Computed values

crystal	symmetry	case	functional	remark	result	experiment
IrLi₂S₃	C2/m, #12	-	PBEsol	-	density of states N(E) averaged over approximately E_F ± 0.4 eV 0.579 states/eV per atom	-
BaPbZr2O6	Pmm2	+1% uniaxial strain along [001]	PBEsol	-	first-shell Zr bond distance (max.) 2.192 Å; average Poisson strain -0.251 %	-
Zn₄W₃Nb₃	Amm2, #38	-3.6% biaxial strain parallel to (010), zero out-of-plane strain	PET-OMat-S (machine-learned potential)	-	strain energy per atom 61.84 meV per atom; ⟨σ_∥⟩ (tension positive) -18.98 GPa	-
CuAl	R3̄m, #166	uniaxial strain ε = +2.4% along [0001]	EAM (force field)	-	strain energy per atom 4.620 meV per atom; axial stress under uniaxial loading (tensile positive) 4.704 GPa	-
fluorite-type CoSi2	Fm-3m	-	PBE	-	heat of formation -0.45 eV/atom	formation enthalpy = -24.6 kcal/mol, or -0.356 eV/atom (298 K)
Os₄GeSi₃	R3, #146	+3% biaxial strain parallel to (112̄0), zero out-of-plane strain	PBE	doubtful	directionally averaged hole effective mass (harmonic mean) 0.722 m_e	-
Mg₂GeHfO₆	Cc, #9	-	PBE	-	effective mass of electrons 0.41 m_e	-
TiSiO₄	C2, #5	(001) plane strained biaxially by +1.5%	WC	-	calculated E_g 3.76 eV	-
Pb₂P₂O₇	P2₁/c, #14	-	PBE	-	cell volume per atom 16.9 Å³/atom	Pb2P2O7 (P-1): volume = 13.86 Å³/atom (diffraction)
In₂Sc₅N₇	I4/mmm, #139	+2% biaxial strain parallel to (110), zero out-of-plane strain	PBE	doubtful: the gap is so narrow that the bands may be inverted	directionally averaged hole effective mass (harmonic mean) 0.380 m_e	-
NbMoS₄	P6̄m2, #187	(0001) plane strained biaxially by -1.2%	GFN1-xTB (tight binding)	-	density of states N(E) averaged over approximately E_F ± 0.2 eV 0.718 states/eV per atom; strain energy per atom 2.359 meV per atom; ⟨σ_∥⟩ (tension positive) -2.077 GPa	-
CuNiTi₂	P2₁/m, #11	uniaxial strain ε = +0.75% along [001]	LDA	-	first-shell Cu bond distance (max.) 2.630 Å; average Poisson strain -0.241 %	-
Al2CoCu	P4/mmm	+1.6% uniaxial strain along [110]	LDA	-	cell volume per atom 11.7 Å³/atom	-
GeSiO₄	I4₁md, #109	-	PBEsol+U	-	effective mass of electrons 0.32 m_e	-
spinel Al₂HgS₄	-	-	HSE06	-	calculated E_g 2.43 eV	-
W4S5Te3	Pm	at 2 GPa	HSE06@PBE	doubtful: the step to a band edge, which was taken from another method's bands, may not hold here	calculated lowest direct band-gap energy E_dir 1.054 eV	-